DFT results

Mo3Nb2Zr (P4/mmm) / HISS / theoretical band gap: 0.0 eV
alpha-PbO2-type tin(IV) oxide (Pbcn), +1.8% shear deformation between [010] and [100] / DSH / theoretical band gap: 4.3 eV; vs experiment: SnO2 (Pbcn): band gap = 3.74 eV (film, optical transmission)
MgLuYAl (F-43m), on the lattice of MgLaYAl / HSE06 / theoretical band gap: 0.0 eV
SSe5Sn3 (R3), +2.4% shear deformation between [1-100] and [11-20] / HSE06+D3(BJ) / theoretical band gap: 1.3 eV; vs experiment: unstrained SSe5Sn3 (alloy, P-3m1): optical gap = 1.41 eV (300 K, piezoreflectance)
BaBrHO (P63mc) / HSE06 / theoretical band gap: 5.8 eV
CrHf2Mn3 (R-3m), uniaxial [1-100] strain of +1.5% / TASK / theoretical band gap: 0.0 eV
CaMgSe2 (R-3m) / HSE06 / theoretical band gap: 3.4 eV
HfO7Si2V (C2) / HSE06 / theoretical band gap: 3.4 eV
Mg2P2Zn (P3m1) / HISS+SOC / theoretical band gap: 2.0 eV
scandium orthovanadate (P2/c), uniaxial [010] strain of -0.8% / HSE06 / theoretical band gap: 3.4 eV; vs experiment: unstrained ScVO4 (I41/amd): optical gap = 3.49 eV (77 K, lowest band of the luminescence excitation spectrum)
C3MoSi2 (I-4m2) / HSE06 / theoretical band gap: 0.0 eV
CSn9 (R3m) / vdW-DF3-opt1 / theoretical band gap: 0.0 eV
monoclinic aluminum orthoniobate / HSE06 / theoretical band gap: 5.1 eV
silver thioaluminate (Pna21) / GW (G0W0@r2SCAN) / theoretical band gap: 3.5 eV; vs experiment: AgAlS2 (I-42d): band gap = 3.19 eV (the energy of the direct band-edge exciton, at 300 K, by thermoreflectance spectroscopy, on a single crystal)
CsS2Tb (P63/mmc) / HSE06 / theoretical band gap: 2.9 eV
Li2RaS4Si (I-42m) / OFR2 / theoretical band gap: 2.9 eV
Ag4GeZn4 (I4/mmm) / HISS / theoretical band gap: 0.0 eV
Al2CoNi (Cm) / r2SCAN / theoretical band gap: 0.0 eV
Hg3S5Se3Zn5 (P3m1), (0001) in-plane biaxial strain of -1.2% / HSE06 / theoretical band gap: 0.7 eV
SrMg2InSn (I4mm), +1.8% shear strain between [110] and [001] / PBEsol / theoretical band gap: 0.0 eV
B4VZr (P6/mmm), fixed TaVB4 cell / HSE06 / theoretical band gap: 0.0 eV
CoLaY (Immm) / HSE12 / theoretical band gap: 0.0 eV
BiCuOSe (P4/nmm), (001) in-plane biaxial strain of +1.5% / HSE06 / theoretical band gap: 1.1 eV; vs experiment: unstrained BiCuOSe (tetragonal ZrSiCuAs-type, P4/nmm): band gap = 0.84 eV (powder, UV-Vis-NIR diffuse reflectance)
SeTeZn2 (I-42d) / PBEsol / theoretical band gap: 1.2 eV; vs experiment: ZnSe0.5Te0.5 (alloy, F-43m): band gap = 2.12 eV
orthorhombic tridymite (silicon(IV) oxide) (C2221), under an applied pressure of 3 GPa / r2SCAN / theoretical band gap: 6.5 eV; vs experiment: SiO2 (phase not stated) at ambient pressure: band gap = 9.2 eV
Cd2Zr3O8 (C2/m), -2.4% uniaxial strain along [001], other dimensions held / BLYP / theoretical band gap: 3.5 eV
Au3Ca2Ga (Cm) / r2SCAN+SOC / theoretical band gap: 0.0 eV
Ca3PbSn2Te6 (C2/m), (001) in-plane biaxial strain of -0.5% / DD-r2SCANH+SOC / theoretical band gap: 0.2 eV
BCaNi3 (P4mm), fixed CaPt3B cell / HSEsol / theoretical band gap: 0.0 eV
Cs4Bi3SbN4 (Cm) / HSE06 (remark: doubtful: it relaxed to a cell whose proportions differ from the given one's by over 8%) / theoretical band gap: 0.0 eV
MgAgZn2 (P4/mmm), on the lattice of MgPdZn2 / MS2 / theoretical band gap: 0.0 eV
AuGeSc (F-43m) / HSE06 / theoretical band gap: 0.5 eV